Computed values

NbSiC2 (space group P3m1), P3m1 order with 38% unlike pairs by PET-OMAD-S (machine-learned potential) -> speed of sound (shear waves, polycrystal) 3.722 km s⁻¹, Debye temperature (elastic) 540.6 K
CuAu-ordered InGaSb<sub>2</sub> by r2SCAN+D3(BJ) -> speed of sound (shear waves, polycrystal) 2.194 km s⁻¹, Debye temperature (elastic) 230.2 K
SiSn (space group F-43m) by CHGNet 0.3.0 (machine-learned potential) -> speed of sound (shear waves, polycrystal) 1.708 km s⁻¹, Debye temperature (elastic) 190.6 K
Fe<sub>2</sub>Ni (space group Cmcm) by MEAM (force field) (remark: doubtful: it relaxed to a cell whose proportions differ from the given one's by over 8%) -> speed of sound (shear waves, polycrystal) 2.445 km s⁻¹, Debye temperature (elastic) 362.1 K; vs expt.: Fe2Ni (alloy, Fm-3m): Debye temperature = 372.7 K (from elastic constants, from ultrasonic elastic constants at 298 K)